{"formula": "Ru2CoAl4", "sg": "P4/mmm", "xc": "DFT-HSE06", "heat of formation [eV per atom]": -0.61}
{"formula": "ZnMg2CdS4", "sg": "P3m1", "xc": "DFT-PBEsol", "reciprocal of the direction-averaged inverse hole effective mass [mₑ]": 0.533, "Voigt–Reuss–Hill shear modulus [GPa]": 19.88, "Young's modulus (Voigt–Reuss–Hill average) [GPa]": 53.96, "elastic tensor component C11 [GPa]": 90.05, "elastic tensor component C12 [GPa]": 50.91}
{"formula": "C2H6N4Se2", "sg": "P2_1/c", "case": "+1.5% biaxial (001) strain at constant perpendicular cell length", "xc": "r²SCAN+D3(BJ)", "reciprocal of the direction-averaged inverse hole effective mass [mₑ]": 1.427}
{"formula": "wolframite indium niobate", "case": "+1% [010] uniaxial strain", "xc": "DFT-PBEsol", "volume [A^3/atom]": 12.1, "experimental value": "unstrained InNbO4 (P2/c): volume = 11.96 Å³/atom (diffraction)"}
{"formula": "Nb3WCN2", "sg": "Imm2", "xc": "DFT-PBEsol", "volume [A^3/atom]": 11.6}
{"formula": "Pt2Ru3Sc6", "sg": "Immm", "xc": "DFT-HSE06", "mean density of states in a window of roughly ±0.4 eV centred on E_F [states/eV per atom]": 0.385}
{"formula": "In6P4AsSb", "sg": "P3m1", "case": "-2% isotropic strain within the (0001) plane", "xc": "DFT-r2SCAN", "strain along the (0001) plane normal [%]": 1.083}
{"formula": "NbNi3", "sg": "P63/mmc", "xc": "DFT-PBEsol", "heat of formation [eV per atom]": -0.32, "experimental value": "NbNi3 (Pmmn): formation enthalpy = -127.2 kJ/mol (powder, calorimetry)"}
{"formula": "Zr5TiN5", "sg": "C2/m", "xc": "DFT-r2SCAN", "heat of formation [eV per atom]": -1.79}
{"formula": "Pt6Co5Mo", "sg": "Immm", "xc": "SevenNet-l3i5 (machine-learned potential)", "lowest Γ-point phonon frequency excluding acoustic modes (imaginary reported as negative) [cm^-1]": 63.84}
{"formula": "LiBGeS4", "sg": "C2", "xc": "DFT-r2SCAN", "remark": "doubtful", "conduction-band effective mass [mₑ]": 1.30}
{"formula": "Ti2Co3Si", "sg": "P-3m1", "xc": "DFT (LDA)", "net magnetization [μB per atom]": 0.16}
{"formula": "MgVBr6", "sg": "R-3", "xc": "DFT-PBEsol", "computed electronic band gap [eV]": 0.00}
{"formula": "lutetium pyrosilicate", "sg": "Fd-3m", "xc": "DFT-HSE06", "computed minimum direct band gap [eV]": 7.201, "experimental value": "Lu2Si2O7 (C2/m): optical gap = 7.15 eV (10 K, exciton peak in synchrotron VUV luminescence excitation)"}
{"formula": "xenon", "sg": "Fm-3m", "xc": "PET-OMat-S+D3(BJ) (machine-learned potential)", "volume [A^3/atom]": 62.7}
{"formula": "Pb4CdS3Se2", "sg": "I4mm", "xc": "DFT-r2SCAN", "conduction-band effective mass [mₑ]": 0.21}